Compound  Space group  Case  Method  Result  experiment
Tl₆SI₄  P4/mnc  on the r2SCAN+rVV10 structure  DD-r²SCANH with spin-orbit coupling  calculated minimum direct band gap 2.18 eV  band gap = 2.04 eV
double perovskite Cs2NaFeCl6  Fm-3m  -  HSE06+D3  spin magnetic moment of Fe 4.12 μB  ordered moment = 3.4 μB (for Fe, 1.5 K, neutron powder diffraction)
C12A7 (Ca₁₂Al₁₄O₃₃)  I4̄  -  BEEF-vdW  atomic volume 15 Å^3/atom  -
Cs2CuNbSe4  Fddd  -  revTPSS  unit-cell parameter a 5.748 angstrom; cell parameter along the b axis 14.785 angstrom; unit-cell parameter c 25.857 angstrom  a = 5.804, b = 14.486, c = 25.418 Å (293 K, diffraction, on the paper's own axes)